Computed values

RbKH2 [R3m, rhombohedral] by GGA-PBEsol -> hole mass (harmonic mean over directions) 0.984 m_e, shear modulus (Hill average) 8.90 GPa, Young's modulus (Hill average) 21.83 GPa, elastic constant C11 25.63 GPa, elastic constant C12 8.83 GPa
Rb2LaScS4 [P-3m1, trigonal] by SCAN+rVV10 (remark: doubtful) -> hole mass (harmonic mean over directions) 2.187 m_e
Pb5C4Ge [I-4m2, tetragonal], +1% biaxial strain in the (001) plane, other dimensions held by PET-OMat-S (machine-learned potential) (remark: without LO-TO splitting) -> highest zone-center phonon frequency 477 cm-1
HfZrSbN [P-6m2] by LAK -> formation energy -1.0 eV/atom
YAl [Cmcm, orthorhombic] by GGA-PBEsol -> density of states within about 0.2 eV of the Fermi level 1.147 states/eV per atom, mean Fermi velocity 2.687 10⁵ m/s
BaMgGa3 [I-4m2, tetragonal] by r²SCAN -> lattice constant a 4.539 Å, lattice constant c 11.48 Å, density 5.204 g/cm³, mean distance to the nearest neighbour 2.845 Å
YIrGa5 [P4/mmm, tetragonal] by HSE -> formation energy -0.7 eV/atom
Ti2CuPdAl2 [C2/m, monoclinic] by PBEsol+SOC -> density of states within about 0.2 eV of the Fermi level 0.882 states/eV per atom, largest spin moment on one atom 0.695 μB, largest orbital moment on one atom, in size 0.007 μB
Rb5H4Cl [Immm, orthorhombic] by SOGGA -> formation energy -0.5 eV/atom
WVN [P3m1, trigonal] by GGA-PBEsol -> lowest optical phonon at the zone centre (negative if imaginary) 144.8 cm⁻¹, resistivity from phonons at 300 K (in the basal plane) 23.64 μΩ cm, resistivity from phonons at 300 K (along c) 18.26 μΩ cm, electron-phonon coupling constant λ 0.941, electrons' mean free path at 300 K 2.784 nm
Ba3GeS3O2 [Cmm2, orthorhombic] by mBEEF -> volume 27 Å³/atom
Ca6SeS5 [P-62m, hexagonal] by HSE -> calculated band gap 3.6 eV
Ba2BiNbO6 [R-3], +2% biaxial strain in the (0001) plane, other dimensions held by MS1 -> calculated band gap 2.4 eV; vs measured: Ba2BiNbO6 (double perovskite, R-3): band gap = 2.8 eV (film, 300 K, UV-vis-NIR absorption)
Sn2HfSiO6 [R3, rhombohedral], -3% biaxial strain in the (0001) plane, other dimensions held by rVV10 (remark: without LO-TO splitting) -> highest zone-center phonon frequency 705 cm-1
HfSn2S6 [R-3, rhombohedral] by vdW-DF3-opt2 -> formation energy -0.9 eV/atom
SnGe3C2 [Cm, monoclinic], at 4 GPa by HSE (remark: doubtful) -> density of states within about 0.2 eV of the Fermi level 0.242 states/eV per atom
AlGa3Sb3As [Pm, monoclinic] by GGA-PBEsol -> bulk modulus 55 GPa
AlBAs2 [R3m, rhombohedral], -3% uniaxial strain along [1-100], other dimensions held by GGA-PBEsol -> energy relative to the unstrained cell 8.969 meV/atom, uniaxial stress, positive in tension -5.298 GPa
CsIBr6 [R-3m] by r²SCAN -> formation energy -0.7 eV/atom
Cs2TaNbO6 [Imm2, orthorhombic] by MACE-MPA-0 (machine-learned potential) -> formation energy -2.5 eV/atom
Os3As2 [P-3m1, trigonal], +4.5% shear strain between [0001] and [11-20] by GGA-PBEsol -> density of states within about 0.2 eV of the Fermi level 0.694 states/eV per atom, energy relative to the unstrained cell 9.002 meV/atom, shear stress 4.099 GPa
WRuIr2 [I-4m2, tetragonal] by RPA@r2SCAN -> formation energy -0.2 eV/atom
Sr2LaSi6 [P6/mmm, hexagonal] by PET-OMat-S (machine-learned potential) -> shear modulus (Hill average) 11.99 GPa, Young's modulus (Hill average) 33.42 GPa, elastic constant C11 69.00 GPa, elastic constant C12 66.98 GPa, elastic constant C13 30.85 GPa, elastic constant C33 80.19 GPa
RbMgH2F [P4/mmm, tetragonal] by PET-MAD-S 1.6 (machine-learned potential) -> volume 14 Å³/atom